Computed values

We ran r²SCAN+D4 on trigonal Al₂PSb (space group P3m1) and found that its computed band gap is 0.73 eV.
When NiAs-type MoN (space group P63/mmc) is calculated with r2SCAN meta-GGA, the density of states within about 0.2 eV of the Fermi level is 0.451 states/eV per atom and the mean Fermi velocity is 7.186 10⁵ m/s.
We ran DFT (PBE) on tetragonal Cr₂OSe (space group P-4m2) (without spin polarization) and found that its computed band gap is 0.00 eV.
We ran r2SCAN meta-GGA on orthorhombic FeSbO₄ (space group F222) (under biaxial strain of +2.4% in the (100) plane) and found that its volume is 12.8 Å³ per atom.
When a sheet of WS2 is calculated with r2SCAN meta-GGA, the ionization potential is 5.92 eV.
When rhombohedral ZrAl₂SrO₆ (space group R32) (at 8 GPa) is calculated with DFT (PBE), the computed band gap is 3.62 eV.
We ran r2SCAN meta-GGA on hexagonal close-packed Pd and found that its volume is 15.1 Å³ per atom. Experimentally, Pd (Fm-3m) has a volume of 14.75 Å³/atom (diffraction).
When TaGe2 (space group P6222) is calculated with PW91, the volume is 16.6 Å³ per atom. Experiment gives it a volume of 15.79 Å³/atom (diffraction).
When monoclinic Al₄Pt₃Ir (space group Pm) is calculated with PET-OMat-S (machine-learned potential), the formation energy is -0.88 eV per atom.
We ran DFT-LDA on cubic Ni₃S₄ (space group Fd-3m) and found that its density of states within about 0.4 eV of the Fermi level is 0.558 states/eV per atom.
We ran HSEsol on a sheet of PtTe2 and found that its ionization potential is 5.23 eV.
When 2H-SiC is calculated with DFT (PBEsol), the bulk modulus is 223 GPa. In experiments on SiC (phase not stated), the bulk modulus is 224 GPa.
We ran B3PW91 on alpha-CsCl (space group Pm-3m) (-0.75% biaxial strain in the (111) plane) and found that its computed band gap is 7.17 eV. Experimentally, unstrained CsCl (Pm-3m) has a band gap of 8.1 eV.
When trigonal Al₄Se₃S (space group P3m1) (under biaxial strain of -0.5% in the (0001) plane) is calculated with PBEsol+D3, the volume is 23.4 Å³ per atom.
When tetragonal Zr₃HfO₈ (space group P-4m2) is calculated with rSCAN, the mean electron effective mass is 0.89 electron masses.
When orthorhombic V₃NbO₈ (space group Cmmm) is calculated with MACE-MPA-0 (machine-learned potential), the lowest optical phonon at the zone centre (negative if imaginary) is 55.44 cm⁻¹.
When trigonal In₃PAs₂ (space group P3m1) is calculated with DFT (PBEsol) (remark: doubtful), the elastic constant C44 is 23.63 GPa, the Poisson's ratio (Hill average) is 0.312, the Vickers hardness (empirical estimate) is 3.823 GPa, the longitudinal speed of sound in a polycrystal is 4.172 km/s, the transverse speed of sound in a polycrystal is 2.180 km/s and the elastic Debye temperature is 241.2 K.
We ran DFT (PBE) on CaF2-type NiSi₂ (under biaxial strain of +3% in the (001) plane) and found that its volume is 13.7 Å³ per atom. Experimentally, unstrained NiSi2 (Fm-3m) has a volume of 13.17 Å³/atom (diffraction).
We ran RPBE+D3 on tetragonal AlBN₂ (space group P-4m2) ((110) in-plane biaxial strain of +2%, no out-of-plane cell relaxation) and found that its mean electron effective mass is 0.42 electron masses.
When Fe2CoNi (space group P4/mmm) is calculated with DFT (PBE) (remark: doubtful: it includes the strain energy of another functional's geometry), the formation energy is 0.05 eV per atom.
We ran DFT (PBE) on tetragonal CoNiSi₂ (space group P4/mmm) (at the lattice parameters of RuCoSi₂) and found that its density of states within about 0.2 eV of the Fermi level is 0.651 states/eV per atom and its mean Fermi velocity is 3.813 10⁵ m/s.
When monoclinic SnSiO₄ (space group Pc) (under biaxial strain of +3% in the (001) plane) is calculated with r2SCAN meta-GGA, the mean electron effective mass is 0.59 electron masses.
We ran r2SCAN meta-GGA on tetragonal ZrHfSi₂O₈ (space group I-4m2) and found that its shear modulus (Hill average) is 110.5 GPa, its Young's modulus (Hill average) is 286.1 GPa, its elastic constant C11 is 432.7 GPa, its elastic constant C12 is 67.56 GPa and its elastic constant C13 is 155.1 GPa.
When trigonal ZnCdMg₂O₄ (space group P3m1) (under biaxial strain of +1.2% in the (11-20) plane) is calculated with PET-OMat-S (machine-learned potential), the energy relative to the unstrained cell is 1.889 meV/atom and the mean in-plane stress, positive in tension is 1.925 GPa.
We ran r2SCAN meta-GGA on ScBP2 (space group P-3m1) and found that its lattice constant a is 3.295 Å, its lattice constant c is 12.87 Å, its density is 3.230 g/cm³ and its mean distance to the nearest neighbour is 2.255 Å.
When chalcopyrite CuInS2 (space group I-42d) (-2% biaxial strain in the (100) plane) is calculated with PET-OMat-S (machine-learned potential), the volume is 21.4 Å³ per atom. Experimentally, unstrained CuInS2 (I-42d) has a volume of 21.22 Å³/atom (diffraction).
When IrNiGeSi (space group Pm) is calculated with DFT (PBE), the volume is 14.2 Å³ per atom.
We ran PET-OMat-S (machine-learned potential) on orthorhombic Al₃Sn (space group Cmmm) and found that its lowest optical phonon at the zone centre (negative if imaginary) is 53.36 cm⁻¹.
When a 2D form of MoWS₄ (uniaxial strain of -2% in the sheet plane, transverse to the shortest primitive vector) is calculated with HSE06@PBE, the computed band gap is 2.33 eV.
We ran DFT (PBE) on tetragonal Ti₂Zr₂HfN₅ (space group I4/mmm) (under biaxial strain of -1.2% in the (110) plane) and found that its volume is 11.0 Å³ per atom.
We ran DFT (PBEsol) on orthorhombic Ti₂WHfO₈ (space group Imm2) (remark: doubtful: the average over energy may be far from the value at the Fermi level itself, and can even change the other way) and found that its density of states within about 0.4 eV of the Fermi level is 0.479 states/eV per atom and its spin polarisation near the Fermi level is 26.83 %.
We ran PET-OMat-S (machine-learned potential) on monoclinic PtFeMn (space group Cm) (remark: doubtful) and found that its shear modulus (Hill average) is 53.71 GPa, its Young's modulus (Hill average) is 144.2 GPa, its highest zone-centre vibration of the computed cell is 271.7 cm⁻¹, its Poisson's ratio (Hill average) is 0.342, its longitudinal speed of sound in a polycrystal is 4.300 km/s and its transverse speed of sound in a polycrystal is 2.105 km/s.